Simulation summary

[DFT-LDA] Cu2InGaO4 (P-3m1), (11-20) surface, 4.7 Å film: ionization energy = 5.0 eV
[DFT (PBEsol)] (10-10)-oriented wurtzite ZnO surface (P63mc), 8.4 Å thick layer: ionization energy = 5.9 eV; vs experiment: ionisation energy = 7.82 eV ((10-10) face)